DFT results

Rh2PtIn (space group P4/mmm)
functional: r2SCAN+SOC
atomic volume: 15.4 A^3/atom

RuSi (space group P21/c)
functional: GGA-PBEsol
atomic volume: 12.8 A^3/atom

CaMgSi2N4 (space group I-4)
functional: r2SCAN+D4
lowest q = 0 optical phonon frequency ν_opt (minus sign if imaginary): 202.4 cm-1
one-third of the trace of the high-frequency dielectric tensor: 4.483
long-wavelength index of refraction (isotropic average): 2.117
birefringence (ne − no): 0.023

CrB-type NbB, (001)-plane biaxial strain: -0.8%
functional: r2SCAN+D3(BJ)
electronic density of states near the Fermi level (within about 0.2 eV): 0.218 states/eV per atom
average Fermi velocity: 6.331 10⁵ m/s
E_strained − E_unstrained: 2.811 meV per atom
half-trace of the in-plane stress tensor (compression negative): -5.079 GPa

Ca2LaNbO6 (space group R3)
functional: LDA
remark: doubtful
electron effective mass m*: 2.75 m_e

InGa5BN7 (space group R3m)
functional: HSE
atomic volume: 11.1 A^3/atom

La2NiZn (space group Amm2)
functional: HSE
atomic volume: 26.2 A^3/atom

PbCuAgGeS3Se (space group P1)
functional: GGA-PBEsol
B0: 35 GPa

BaSrTe2 (space group R-3m)
functional: MACE-MPA-0 (machine-learned potential)
remark: without LO-TO splitting
highest-frequency Γ mode without LO–TO splitting: 125 cm-1

VPbO2 (space group R-3m)
functional: PBEsol+U
electronic density of states near the Fermi level (within about 0.2 eV): 0.980 states/eV per atom
average Fermi velocity: 2.224 10⁵ m/s
electron spin polarization in an energy window around EF: 92.16 %
largest on-site spin moment: 1.878 μ_B

GaGe2Sb (space group I-42d)
functional: GGA-PBEsol
electronic density of states near the Fermi level (within about 0.2 eV): 0.037 states/eV per atom

Al3Ga2P3Se3 (space group Pmm2)
functional: LDA
remark: doubtful
electron effective mass m*: 0.39 m_e

B1 YAs
functional: GGA-PBEsol
B0: 83 GPa

Ti2GaSb3 (space group P-4m2)
functional: LDA (VWN)
electronic density of states near the Fermi level (within about 0.2 eV): 0.485 states/eV per atom

SnO2 (space group P6322)
functional: HSE
calculated density: 3.376 g cm⁻³
average distance from each atom to its closest neighbor: 1.919 angstrom
length of lattice vector a: 5.782 angstrom
c: 10.24 angstrom
average bond length from Sn to its 4 closest atoms: 1.924 angstrom
experiment: SnO2 (phase not stated): density = 6950 kg/m³ (tetragonal)

GaAlN2 (space group R3m)
functional: LDA
calculated Eg: 2.98 eV

Na3LuI6 (space group R3)
functional: HSE
remark: without LO-TO splitting
highest-frequency Γ mode without LO–TO splitting: 146 cm-1

PtS2Cl2 (space group C2/m)
functional: HSE06+D3
calculated Eg: 1.40 eV

Gd2AsO2 (space group I4/mmm)
functional: GGA-PBEsol
magnetization M: 2.79 μB per atom

La2IrNi (space group R3m)
functional: HSE06+D3(BJ)
calculated Eg: 0.00 eV

Na2MgBrClI2 (space group Immm)
functional: LDA
orientationally averaged effective hole mass (harmonic average): 0.934 m_e

AgIn2PSe2 (space group I-4m2), +1% biaxial strain in the (001) plane, other dimensions held
functional: r²SCAN
remark: without LO-TO splitting
highest-frequency Γ mode without LO–TO splitting: 305 cm-1

Mg2SeS3 (space group Pm)
functional: r2SCAN+D4
remark: doubtful
orientationally averaged effective hole mass (harmonic average): 0.651 m_e

MgIn2Hf3Ir6 (space group Immm)
functional: r2SCAN+SOC
electronic density of states near the Fermi level (within about 0.4 eV): 0.246 states/eV per atom

wolframite InTaO4 (space group P2/c), (001)-plane biaxial strain: -1%
functional: GGA-PBEsol
atomic volume: 11.9 A^3/atom
experiment: unstrained InTaO4 (P2/c): volume = 11.98 Å³/atom (diffraction)

CaCdAsH (space group P63mc)
functional: HSE
calculated minimum direct band gap: 1.953 eV

ZnSiN2 (space group R3m), 5 GPa
functional: r²SCAN
length of lattice vector a: 3.030 angstrom
c: 15.43 angstrom
calculated density: 4.934 g cm⁻³
average distance from each atom to its closest neighbor: 1.764 angstrom
shortest N–neighbor distance in the first coordination shell: 1.636 angstrom
longest N bond length in the first coordination shell: 2.074 angstrom

MnCo2Ge (space group Fm-3m)
functional: r2SCAN+rVV10
magnetization M: 1.25 μB per atom
experiment: saturation moment per atom = 1.28 μB (L21, spontaneous magnetisation at 4.2 or 5 K)

Zr2CP (space group P4/mmm)
functional: r²SCAN
calculated density: 5.889 g cm⁻³
average distance from each atom to its closest neighbor: 2.509 angstrom
average bond length from C to its 6 closest atoms: 2.514 angstrom
average bond length from P to its 6 closest atoms: 2.514 angstrom

Cu3VS3Se (space group R3m), +1.5% [11-20] uniaxial strain
functional: WC
atomic volume: 19.9 A^3/atom

Sr3Sc4O9 (space group R-3)
functional: MACE-MPA-0 (machine-learned potential)
shear modulus (VRH average): 67.01 GPa
Hill-averaged Young's modulus: 171.3 GPa
elastic stiffness constant C11: 235.8 GPa
elastic stiffness constant C12: 90.15 GPa
elastic stiffness constant C13: 56.03 GPa
elastic stiffness constant C33: 283.5 GPa

VMoN (space group P4/nmm)
functional: GGA-PBEsol
electronic density of states near the Fermi level (within about 0.2 eV): 0.555 states/eV per atom
directionally averaged bare plasma frequency: 3.954 eV
ħω_p,ab: 4.103 eV
c-axis Drude plasma frequency: 3.638 eV
directionally averaged resistivity–mean free path product: 11.50 10⁻¹⁶ Ω m²
basal-plane resistivity scaling figure of merit (ρ0λ): 10.98 10⁻¹⁶ Ω m²